Simulation summary

CuMgTe2 in I-42d by DFT-PBE → formation enthalpy -0.37 eV per atom
Cs2Cu2Se4Sn in C222 by DFT-HSE06 → formation enthalpy -0.74 eV per atom
BiRbS4Zr in Pnma by r²SCAN+rVV10 → formation enthalpy -1.32 eV per atom
Cs4CdP2 in R-3m by DFT-r2SCAN → formation enthalpy -0.47 eV per atom
Co2Sc in P6_3/mmc by DFT-r2SCAN → formation enthalpy -0.27 eV per atom [lab value: Co2Sc (Fd-3m): formation enthalpy = -97.49 kJ/mol (powder, direct synthesis calorimetry)]
rutile-type O2Zr by DFT-HSE06 → formation enthalpy -3.55 eV per atom [lab value: O2Zr (phase not stated): formation enthalpy = -3.804 eV/atom (298 K)]
Mn2Na3O5 in C2/m by r²SCAN+U → formation enthalpy -1.96 eV per atom
FeNa2O4 in Fd-3m by DFT-r2SCAN → formation enthalpy -1.42 eV per atom [lab value: FeNa2O4 (phase not stated): formation enthalpy = -251 kcal/mol]
AgVF6 in R-3 by r²SCAN+U → formation enthalpy -2.45 eV per atom
AuNbZn in P6_3/mmc by DFT-r2SCAN → formation enthalpy -0.15 eV per atom
SbB3O6 in C2 by DFT-PBE → formation enthalpy -2.11 eV per atom
Al3Zn3Zr2 in Im-3m by DFT-r2SCAN → formation enthalpy -0.49 eV per atom